First-principles data

According to r2SCAN meta-GGA, Ir3Si5U2 [Ibam] has a max. atomic moment of 2.25 μB, a net magnetization of 0.00 T, an absolute spin polarisation at the Fermi level of 0.0 % and an E(lowest non-FM order) − E(FM) of -25 meV per magnetic atom.
At the DFT (PBE) level, Al6CeCu3 [Amm2] shows a max. atomic moment of 0.63 μB, a net magnetization of 0.05 T, an absolute spin polarisation at the Fermi level of 46 % and an E(lowest non-FM order) − E(FM) of 3 meV per magnetic atom.
At the DFT (PBE) level, FeKSe2 [C2/c] shows a max. atomic moment of 2.85 μB, a net magnetization of 0.00 T and an E(lowest non-FM order) − E(FM) of -350 meV per magnetic atom. Experiment gives FeKSe2 (C2/c) an ordered moment of 3 μB (powder, for Fe, neutron diffraction).
According to r²SCAN+rVV10, Al4S8TcZn [R-3m] has a max. atomic moment of 0.79 μB, a net magnetization of 0.05 T, an absolute spin polarisation at the Fermi level of 100 % and an E(lowest non-FM order) − E(FM) of 6 meV per magnetic atom.
At the r2SCAN meta-GGA level, Li3CoMnO5 [C2/m] shows a max. atomic moment of 2.49 μB, a net magnetization of 0.00 T and an E(lowest non-FM order) − E(FM) of -1 meV per magnetic atom.
At the r2SCAN meta-GGA level, Mn2Ni4GaGe [C2/m] shows a max. atomic moment of 3.60 μB, a net magnetization of 1.13 T, an absolute spin polarisation at the Fermi level of 2 % and an E(lowest non-FM order) − E(FM) of 59 meV per magnetic atom.
According to r2SCAN meta-GGA, Li9Sm3Zn4 [P4/mmm] (remark: 4f moments left out) has a max. atomic moment of 0.11 μB, a net magnetization of 0.01 T, an absolute spin polarisation at the Fermi level of 4 % and an E(lowest non-FM order) − E(FM) of 4 meV per magnetic atom.
At the r²SCAN+rVV10 level, H9Mn2OsRb3 [R-3m] shows a max. atomic moment of 3.73 μB, a net magnetization of 0.00 T and an E(lowest non-FM order) − E(FM) of -32 meV per magnetic atom.
At the r2SCAN meta-GGA level, MnPdRh [P4/nmm] shows a max. atomic moment of 3.91 μB, a net magnetization of 0.00 T, an absolute spin polarisation at the Fermi level of 0.0 % and an E(lowest non-FM order) − E(FM) of -170.5 meV per magnetic atom.
At the r²SCANh level, cobaltic fluoride [P42/mnm] shows a max. atomic moment of 3.11 μB, a net magnetization of 0.00 T and an E(lowest non-FM order) − E(FM) of -77 meV per magnetic atom. In experiments on CoF3 (rhombohedral VF3 type, R-3c), the ordered moment is 4.4 μB (for Co, neutron diffraction).
At the r²SCAN+U+rVV10 level, AuF8MnRb2 [C2/m] shows a max. atomic moment of 3.22 μB, a net magnetization of 0.00 T and an E(lowest non-FM order) − E(FM) of -4 meV per magnetic atom.
At the DFT (PBE) level, CoFe2Pd [Fm-3m] shows a max. atomic moment of 2.97 μB, a net magnetization of 1.80 T, an absolute spin polarisation at the Fermi level of 82 % and an E(lowest non-FM order) − E(FM) of 109 meV per magnetic atom.
According to r2SCAN meta-GGA, Ba2Cu3LaO6 [P4/mmm] has a max. atomic moment of 0.50 μB, a net magnetization of 0.00 T, an absolute spin polarisation at the Fermi level of 0.0 % and an E(lowest non-FM order) − E(FM) of -59 meV per magnetic atom.
At the r²SCAN+rVV10 level, NaGdRe4O16·4H2O [P-4n2] (remark: the magnetic order is undecided) shows a max. atomic moment of 6.89 μB and a net magnetization of 0.19 T.
At the r2SCAN meta-GGA level, F5LiMn2 [I-42m] shows a max. atomic moment of 4.21 μB, a net magnetization of 0.00 T and an E(lowest non-FM order) − E(FM) of -21 meV per magnetic atom.
At the r²SCAN+U level, BaCuFeLaO5 [Pmmm] shows a max. atomic moment of 3.74 μB, a net magnetization of 0.00 T and an E(lowest non-FM order) − E(FM) of -49 meV per magnetic atom.
According to r2SCAN meta-GGA, Ni3Pt [P63/mmc] has a max. atomic moment of 0.88 μB, a net magnetization of 0.69 T, an absolute spin polarisation at the Fermi level of 69 % and an E(lowest non-FM order) − E(FM) of 48 meV per magnetic atom. Measurements on Ni0.75Pt0.25 (alloy) find a saturation moment per atom of 0.44 μB.
At the r²SCAN+rVV10 level, Fe2I4O [C2/m] shows a max. atomic moment of 3.19 μB, a net magnetization of 0.00 T and an E(lowest non-FM order) − E(FM) of -336 meV per magnetic atom.
At the r²SCAN+U level, MgNiSi2O6 [C2/c] shows a max. atomic moment of 1.72 μB, a net magnetization of 0.00 T and an E(lowest non-FM order) − E(FM) of -2 meV per magnetic atom.
At the r2SCAN meta-GGA level, CuFeSSe [P2] shows a max. atomic moment of 3.22 μB, a net magnetization of 0.00 T and an E(lowest non-FM order) − E(FM) of -411 meV per magnetic atom.
According to r2SCAN meta-GGA, Cs9Ni8O17 [P1] (remark: the magnetic order is undecided) has a max. atomic moment of 0.70 μB, a net magnetization of 0.11 T, an absolute spin polarisation at the Fermi level of 100 % and an E(lowest non-FM order) − E(FM) of 0.0 meV per magnetic atom.
At the r2SCAN meta-GGA level, Cl6NbRe [Fm-3m] shows a max. atomic moment of 1.44 μB, a net magnetization of 0.00 T and an absolute spin polarisation at the Fermi level of 100 %.
At the r²SCAN+U level, CrK2O6Re [R3] shows a max. atomic moment of 2.39 μB, a net magnetization of 0.00 T and an E(lowest non-FM order) − E(FM) of -8.5 meV per magnetic atom.
According to r²SCAN+U, NiO8Tc2 [P-3m1] (remark: the magnetic order is undecided) has a max. atomic moment of 1.71 μB, a net magnetization of 0.13 T and an E(lowest non-FM order) − E(FM) of 0.0 meV per magnetic atom.
According to r2SCAN meta-GGA, CrS2Zn [Pm] (remark: the magnetic order is undecided) has a max. atomic moment of 3.31 μB, a net magnetization of 0.58 T, an absolute spin polarisation at the Fermi level of 100 % and an E(lowest non-FM order) − E(FM) of 4 meV per magnetic atom.
According to r²SCAN+U, HfNi2O4 [Fd-3m] has a max. atomic moment of 1.71 μB, a net magnetization of 0.59 T and an E(lowest non-FM order) − E(FM) of 1 meV per magnetic atom.
At the r2SCAN meta-GGA level, Be4GdRu [P-6m2] shows a max. atomic moment of 7.15 μB, a net magnetization of 1.17 T, an absolute spin polarisation at the Fermi level of 25 % and an E(lowest non-FM order) − E(FM) of 27 meV per magnetic atom.
According to r²SCAN+rVV10, BrCl2KNi [P4/mmm] has a max. atomic moment of 1.48 μB, a net magnetization of 0.00 T and an E(lowest non-FM order) − E(FM) of -247 meV per magnetic atom.
At the DFT (PBE) level, MnPCl8 [I-4] shows a max. atomic moment of 3.32 μB, a net magnetization of 0.07 T and an E(lowest non-FM order) − E(FM) of 0.0 meV per magnetic atom.
At the r2SCAN meta-GGA level, Al3Co8Nb4Si [P4/mmm] shows a max. atomic moment of 1.27 μB, a net magnetization of 0.51 T, an absolute spin polarisation at the Fermi level of 99 % and an E(lowest non-FM order) − E(FM) of 76 meV per magnetic atom.
According to r²SCAN+rVV10, Cs3NiO4 [P21/m] has a max. atomic moment of 2.10 μB, a net magnetization of 0.00 T and an E(lowest non-FM order) − E(FM) of -6.5 meV per magnetic atom.
At the r2SCAN meta-GGA level, C2N2NiZn [P-4m2] (remark: the magnetic order is undecided) shows a max. atomic moment of 0.24 μB, a net magnetization of 0.00 T, an absolute spin polarisation at the Fermi level of 0.0 % and an E(lowest non-FM order) − E(FM) of -3 meV per magnetic atom.